Calculated properties

When monoclinic Al2 Se4 Te1 (C2/m) is calculated with DD-RSH-CAM, the theoretical min. direct gap is 2.543 eV. We ran GFN1-xTB (tight binding) on trigonal B5 Ga1 P6 (P3m1) (+3% (10-10) biaxial strain) and found that its cell volume per atom is 14 Å^3/atom. When trigonal Hf2 S1 Se7 Zr2 (P3m1) is calculated with PET-OMat-S (machine-learned potential) (remark: doubtful: it includes the strain energy of another functional's geometry), the formation enthalpy is -1.4 eV per atom. When CsClF6 (R-3) is calculated with DFT (PBEsol) (remark: doubtful), the harmonic average of the effective mass of holes over crystal directions is 3.889 m0. We ran hybrid DFT (HSE06) on monoclinic Mo1 Se8 Ti4 (C2/m) and found that its highest spin moment of any atom is 1.909 Bohr magnetons. We ran DFT (PBEsol) on orthorhombic Al3 Co1 Hf1 Ni2 Zr2 (Amm2) (-2% (001) biaxial strain) and found that its cell volume per atom is 15 Å^3/atom. When monoclinic Co1 Ge2 Ni7 Si2 (Pm) (+1% (010) biaxial strain) is calculated with DFT (r2SCAN), the cell volume per atom is 11 Å^3/atom. We ran HSE06+D3(BJ) on rhombohedral Nb1 O4 Ta1 (R3m) and found that its cell volume per atom is 12 Å^3/atom. We ran DFT (LDA) on monoclinic Co3 Ge4 Ni1 (C2/m) and found that its theoretical band gap is 0.0 eV. We ran LDA+U on Rb2FeF5 (P4/mmm) (-3% uniaxial strain along [001]) and found that its magnetic moment per atom is 0.0 μ_B/atom. We ran PET-OMAD-S (machine-learned potential) on cubic Ba1 F6 Zr1 (Fm-3m) and found that its cell volume per atom is 24 Å^3/atom. Experimentally, Ba1 F6 Zr1 (Cmme) has a volume of 15.02 Å³/atom (293 K, diffraction). We ran DFT (PBEsol) on AuFeIBr3 (P1) and found that its highest spin moment of any atom is 3.515 Bohr magnetons. We ran PBEsol+DMFT on rhombohedral Ag1 Ni2 Sn4 (R-3m) and found that its maximum PM-phase persistent d-shell moment is 0.034 Bohr magnetons, its max. d-shell μ<sub>inst</sub> is 0.950 Bohr magnetons and its QP mass enhancement is 1.109. When hexagonal Cr1 P1 Ti1 (P-62m) (+1.6% (0001) biaxial strain) is calculated with DFT (r2SCAN), the a-axis lattice constant is 6.480 Å, the c is 3.188 Å, the mass density is 5.622 g/cc, the average nearest-neighbor distance ⟨d<sub>NN</sub>⟩ is 2.411 Å, the smallest first-neighbour distance of chromium is 2.294 Å and the distance from Cr to its farthest first-shell neighbor is 2.857 Å. In experiments on unstrained Cr1 P1 Ti1 (P-62m), a = 6.4, c = 3.29 Å (diffraction). We ran DFT (PBEsol) on cubic As1 Ti3 (Pm-3n) and found that its formation enthalpy is -0.6 eV per atom. We ran DFT (r2SCAN) on orthorhombic Au1 Ni1 Pd4 Sn2 (Pmmm) and found that its formation enthalpy is -0.3 eV per atom. When KNaZnCdBiSb (P3m1) is calculated with DFT (PBEsol), the spectral reflectance at 589 nm is 47.63 %, the 589 nm refractive index is 4.471, the k (589 nm) is 2.053, the 193 nm refractive index is 0.772 and the k (193 nm) is 1.751. We ran DFT (PBEsol) on cubic Ba1 Hf1 O6 Sc1 Sr1 (F-43m) and found that its electronic density of states near the Fermi level (within about 0.2 eV) is 0.697 states/eV per atom, its Voigt–Reuss–Hill shear modulus is 78.93 GPa, its Hill Young's modulus E<sub>H</sub> is 200.3 GPa, its elastic constant C<sub>11</sub> is 291.1 GPa, its elastic constant C<sub>12</sub> is 70.76 GPa and its elastic constant C<sub>44</sub> is 62.98 GPa. When rhombohedral Bi1 Cl6 In1 Rb2 (R3) (lattice parameters set to K<sub>2</sub>InBiCl<sub>6</sub> values) is calculated with DD-r2SCANH, the theoretical band gap is 3.5 eV. When tetragonal Ag1 Cr1 F2 Te1 (P4/mmm) (uud spin arrangement) is calculated with WC (remark: doubtful), the energy relative to the ferromagnetically initialized state is 52.66 meV per Cr atom. When orthorhombic Au3 Nb1 S2 Se2 (Cmm2) is calculated with DFT (PBEsol), the lowest optical phonon frequency at Γ (imaginary shown as negative) is 32.78 1/cm. When trigonal F2 O6 P2 Si1 (P-3) (-1.5% (0001) biaxial strain) is calculated with rev-vdW-DF2, the electron effective mass is 0.56 m0. We ran M06-SX on rhombohedral Au3 Nb1 S3 Se1 (R3m) and found that its cell volume per atom is 26 Å^3/atom. We ran DFT (PBEsol) on CaAgTe2 (P4/mmm) and found that its electronic density of states near the Fermi level (within about 0.2 eV) is 0.486 states/eV per atom and its average band velocity magnitude at E<sub>F</sub> is 5.260 10⁵ m/s. We ran DFT (PBEsol) on trigonal Gd1 Ge1 La1 N2 O2 (P3m1) and found that its magnetic moment per atom is 1.0 μ_B/atom. We ran N12 on tetragonal Al1 S4 Sr1 V1 (P4/nbm) and found that its highest spin moment of any atom is 1.763 Bohr magnetons. We ran DFT (PBEsol) on rock-salt SnTe (Fm-3m) and found that its cell volume per atom is 31 Å^3/atom. As measured, it has a volume of 31.55 Å³/atom (diffraction). When tetragonal Ge2 Hf1 Pd2 (I4/mmm) is calculated with DFT (LDA), the theoretical band gap is 0.0 eV. When orthorhombic Ag1 Co1 Cu1 Ir1 (Pmm2) is calculated with DFT (r2SCAN), the electronic density of states near the Fermi level (within about 0.2 eV) is 0.612 states/eV per atom, the average band velocity magnitude at E<sub>F</sub> is 4.561 10⁵ m/s, the spin polarisation of the electronic states near the Fermi level is -23.25 %, the Voigt–Reuss–Hill shear modulus is 52.09 GPa, the Hill Young's modulus E<sub>H</sub> is 142.5 GPa and the highest spin moment of any atom is 2.100 Bohr magnetons. We ran DFT (PBEsol) on monoclinic C6 Ti2 V3 W1 (C2/m) and found that its electronic density of states near the Fermi level (within about 0.4 eV) is 0.419 states/eV per atom. We ran DFT (r2SCAN) on tetragonal Cd1 Pt2 W1 (P4/mmm) and found that its mass density is 17.62 g/cc, its average nearest-neighbor distance ⟨d<sub>NN</sub>⟩ is 2.759 Å, its a-axis lattice constant is 2.819 Å, its c is 8.138 Å and its mean distance between the tungsten site and the 12 closest atoms is 2.766 Å. When L12 Cu3Ag (Pm-3m) is calculated with DFT (r2SCAN), the Poisson's ratio (Hill) is 0.348, the isotropic aggregate V<sub>P</sub> is 4.679 km/s, the transverse sound velocity v<sub>t</sub> of the polycrystalline aggregate is 2.261 km/s and the Debye characteristic temperature from elastic data is 321.9 K.